DFT results

[r²SCAN] AuCuInSn3 [P3m1, No. 156], Ga_{Sn} (site 4 of 6), 1 in 18: unit cell dimension a = 4.402 angstrom, unit cell dimension c = 16.54 angstrom, mean dopant-site bond length (CN = 3) = 2.604 angstrom, relative change in volume per atom = -1.153 %
[r²SCAN] dicesium sodium yttrium hexachloride [Fm-3m, No. 225]: unit cell dimension a = 10.75 angstrom [lab value: a = 10.732 Å (X-ray powder diffraction)]